DFT results

- AlAs7Ga6InSb (#8): PET-OMAD-S (machine-learned potential) bulk modulus 60 GPa
- PbSnS2 (P-1), neutral S-on-Sn antisite, 32-atom cell, from the pure elements: vdW-DF2 (remark: doubtful: it includes the strain energy of another functional's geometry) formation energy 2.35 eV
- ordered Sn0.3125Ge0.25Si0.4375 (#6): HSE06 hybrid DFT formation energy 0.16 eV/atom
- Cu2MnGeS4 (I-42m): sX-LDA calculated widest gap near the Fermi level 1.843 eV, calculated gap between filled and empty levels 1.843 eV, largest spin moment on one atom 4.654 μB [expt.: Cu2MnGeS4 (Pmn21): band gap 1.9 eV; Cu2MnGeS4 (Pmn21): ordered moment 4.3 μB (for Mn, neutron diffraction)]
- (001)-oriented BiO6Pb2Ru surface (#14), 4.2 Å film: HSE06 hybrid DFT (remark: not the ground state) largest spin moment on one atom 0.198 μB
- BaCuSn (#194), neutral point defect V(Sn), 24-atom cell: r2SCAN meta-GGA mean outward shift of the defect site's first shell of neighbours 0.265 Å, largest shift of a host atom 0.265 Å
- (001)-oriented P5Sb surface (#11), 5.4 Å film: SG4 calculated smallest direct gap 0.545 eV
- CaMg3O12 (C2): r2SCAN meta-GGA electron effective mass 1.64 m_e